Crystal, Space group, experiment, Theory, Average volume per atom [Å³/atom]
rhombohedral NbCuO3, No. 161, NbCuO3 (C2/m): volume = 13.54 Å³/atom (diffraction), r2SCANh, 11.0
orthorhombic CdHgZr, No. 62, -, DFT (r2SCAN), 21.2
tetragonal W5Ge3, No. 129, -, DFT (r2SCAN), 15.3
tetragonal PdZn2O4, No. 91, -, DFT (r2SCAN), 11.0
tetragonal Sn4PbBa3O12, No. 99, -, DFT (r2SCAN), 14.0
Mg6MnO8, Fm-3m, -, r2SCAN+U, 9.8
hexagonal Zr3Ti3BBi2, No. 189, -, DFT (r2SCAN), 19.4
tetragonal AlBeZnPN4, No. 82, -, DFT (r2SCAN), 9.3
monoclinic HgCu2SiSeS3, No. 8, -, DFT (r2SCAN), 20.0
triclinic Bi7La7CaTeO32, No. 1, -, DFT (r2SCAN), 14.6
hexagonal Al3Co, No. 194, -, DFT (r2SCAN), 13.8
KBaLaSiO5, Ima2, -, DFT (r2SCAN), 15.6